When antiperovskite AlCe<sub>3</sub>N in Pm-3m, no. 221 is calculated with r2SCAN, the formation energy per atom is -0.88 eV atom⁻¹. When monoclinic YK<sub>3</sub>F<sub>6</sub> is calculated with r2SCAN, the formation energy per atom is -3.59 eV atom⁻¹. When Mg2CdZnS4 in I-42m is calculated with r2SCAN+rVV10, the formation energy per atom is -1.25 eV atom⁻¹. When CuTiSi in Pnma, no. 62 is calculated with r2SCAN, the formation energy per atom is -0.57 eV atom⁻¹. We ran r2SCAN+rVV10 on BaSr4O5 in R-3m and found that its formation energy per atom is -2.99 eV atom⁻¹. We ran r2SCAN on GaCa<sub>2</sub>N in Cmcm, no. 63 and found that its formation energy per atom is -0.77 eV atom⁻¹. We ran r2SCAN on IrNiO<sub>4</sub> in I4<sub>1</sub>md, no. 109 and found that its formation energy per atom is -0.96 eV atom⁻¹. When MoTi in Cmmm, no. 65 is calculated with r2SCAN, the formation energy per atom is -0.06 eV atom⁻¹. We ran r2SCAN on Sn<sub>4</sub>Co in Ccce, no. 68 and found that its formation energy per atom is 0.09 eV atom⁻¹. We ran r2SCAN on Sn<sub>2</sub>GaFe<sub>3</sub> in P6/mmm, no. 191 and found that its formation energy per atom is 0.00 eV atom⁻¹. Experimentally, MgSe (Fm-3m) has a formation enthalpy of -293 kJ/mol (powder, tabulated experimental enthalpy). We ran r2SCAN+rVV10 on rocksalt MgSe in Fm-3m, no. 225 (spin polarization neglected) and found that its formation energy per atom is -1.47 eV atom⁻¹. When perovskite NiLuO<sub>3</sub> in Pnma, no. 62 is calculated with r2SCAN, the formation energy per atom is -2.50 eV atom⁻¹.